First-principles data

DFT-r2SCAN gives VRu5 (space group Cmmm) (remark: without LO-TO splitting) a highest optical phonon frequency at Γ of 242 cm^-1.
DFT-r2SCAN gives tetragonal AuCuHgSnS4 (space group No. 82) (remark: without LO-TO splitting) a highest optical phonon frequency at Γ of 326 cm^-1.
DFT-PBEsol predicts that cubic NbNi5 (space group No. 216) (at 6 GPa) (remark: without LO-TO splitting) has a highest optical phonon frequency at Γ of 481 cm^-1.
DFT-PBEsol predicts that trigonal HgCdS2 (space group No. 156) (remark: without LO-TO splitting) has a highest optical phonon frequency at Γ of 291 cm^-1.
r2SCAN+D3(BJ) predicts that rhombohedral In3GaSe2S2 (space group No. 160) (at 6 GPa) (remark: without LO-TO splitting) has a highest optical phonon frequency at Γ of 321 cm^-1.
Measurements on Cr2S3 (R-3) find a highest zone-centre phonon of 363.5 cm⁻¹ (powder, Raman). DFT-PBEsol gives Cr2S3 (space group R-3c) (remark: without LO-TO splitting) a highest optical phonon frequency at Γ of 365 cm^-1.
DFT-PBEsol gives tetragonal CoNiGa2 (space group No. 123) (remark: without LO-TO splitting) a highest optical phonon frequency at Γ of 267 cm^-1.
DFT-PBEsol predicts that tetragonal Zr3CuZn2 (space group No. 99) (remark: without LO-TO splitting) has a highest optical phonon frequency at Γ of 192 cm^-1.
PET-OMAD-S (machine-learned potential) gives monoclinic PtPdIn (space group No. 12) (sheared by +1.8% between the [010] and [001] axes) (remark: without LO-TO splitting) a highest optical phonon frequency at Γ of 189 cm^-1.
DFT-PBEsol gives SrZn2F6 (space group C2/m) (remark: without LO-TO splitting) a highest optical phonon frequency at Γ of 457 cm^-1.
DFT-r2SCAN predicts that orthorhombic GaAl3P2As2 (space group No. 25) (at 4.5 GPa) (remark: without LO-TO splitting) has a highest optical phonon frequency at Γ of 470 cm^-1.
DFT-r2SCAN gives tetragonal AgIn2PSe2 (space group No. 119) ((001) in-plane biaxial strain of -0.5%) (remark: without LO-TO splitting) a highest optical phonon frequency at Γ of 316 cm^-1.
PET-OMAD-S (machine-learned potential) predicts that In3GaAlP5 (space group Imm2) (remark: without LO-TO splitting) has a highest optical phonon frequency at Γ of 419 cm^-1.
DFT-r2SCAN gives orthorhombic Nb2WCN2 (space group No. 38) (sheared by +3% between the [010] and [001] axes) (remark: without LO-TO splitting) a highest optical phonon frequency at Γ of 636 cm^-1.
As measured, unstrained As (A7, R-3m) has a highest zone-centre phonon of 257 cm⁻¹ (A1g mode, approximate, Raman spectroscopy). DFT (LDA) predicts that gray As (-1% uniaxial deformation along [11-20]) (remark: without LO-TO splitting) has a highest optical phonon frequency at Γ of 234 cm^-1.
MEAM (force field) gives L12-ordered CoPt3 ((001) in-plane biaxial strain of +3%) (remark: without LO-TO splitting) a highest optical phonon frequency at Γ of 271 cm^-1.
PET-OMat-S (machine-learned potential) gives HfAu4 (space group I4/m) (-0.5% uniaxial strain along [001]) (remark: without LO-TO splitting) a highest optical phonon frequency at Γ of 130 cm^-1.
vdW-DF2 gives Ag2CdSnSTe3 (space group Cm) (remark: without LO-TO splitting) a highest optical phonon frequency at Γ of 242 cm^-1.
PET-OMat-S (machine-learned potential) predicts that rhombohedral KMg2Cd2P3 (space group No. 166) (in the unit cell of KMg2Cd2As3) (remark: without LO-TO splitting) has a highest optical phonon frequency at Γ of 359 cm^-1.
DFT-HSE06 predicts that tetragonal Cu4As (space group No. 87) (remark: without LO-TO splitting) has a highest optical phonon frequency at Γ of 193 cm^-1.
DFT-r2SCAN gives TaB (space group Cmcm) (+1.5% shear strain between [100] and [010]) (remark: without LO-TO splitting) a highest optical phonon frequency at Γ of 606 cm^-1.
PET-OMat-S+D3(BJ) (machine-learned potential) predicts that triclinic MgBiSbF12 (space group No. 1) ((001) in-plane biaxial strain of -1.5%) (remark: without LO-TO splitting) has a highest optical phonon frequency at Γ of 675 cm^-1.
DFT-HSE06 gives tetragonal PbTe2 (space group No. 140) (remark: without LO-TO splitting) a highest optical phonon frequency at Γ of 186 cm^-1.
HISS gives Zr2MoPd (space group P4/mmm) (on the lattice of Ti2MoPd) (remark: without LO-TO splitting) a highest optical phonon frequency at Γ of 293 cm^-1.
BEEF-vdW gives ZnGa2GeO6 (space group P-3m1) (remark: without LO-TO splitting) a highest optical phonon frequency at Γ of 755 cm^-1.
DFT-r2SCAN predicts that NaAgF2 (space group P21/m) (remark: without LO-TO splitting) has a highest optical phonon frequency at Γ of 309 cm^-1.
Experimentally, unstrained EuC2 (C2/c) has a highest zone-centre phonon of 1837 cm⁻¹ (powder, Raman). HSE12 predicts that EuC2 (space group I4/mmm) (+3% biaxial strain in the (001) plane) (remark: without LO-TO splitting) has a highest optical phonon frequency at Γ of 1942 cm^-1.
DFT-PBEsol predicts that cubic HfZrMn4 (space group No. 216) (-0.5% uniaxial deformation along [110]) (remark: without LO-TO splitting) has a highest optical phonon frequency at Γ of 332 cm^-1.
CHGNet 0.3.0 (machine-learned potential) gives cubic Pt4AlGa3Ge4 (space group No. 215) (+1% uniaxial deformation along [001]) (remark: without LO-TO splitting) a highest optical phonon frequency at Γ of 179 cm^-1.
DFT-PBEsol predicts that BaNbCuAs2 (space group I-4m2) (remark: without LO-TO splitting) has a highest optical phonon frequency at Γ of 273 cm^-1.
WC predicts that hexagonal KIF2 (space group No. 194) ((10-10) in-plane biaxial strain of -1.5%) (remark: without LO-TO splitting) has a highest optical phonon frequency at Γ of 473 cm^-1.
MACE-MPA-0 (machine-learned potential) predicts that PtIr2Cu3 (space group P-6m2) (+2.25% biaxial strain in the (0001) plane, other dimensions held) (remark: without LO-TO splitting) has a highest optical phonon frequency at Γ of 194 cm^-1.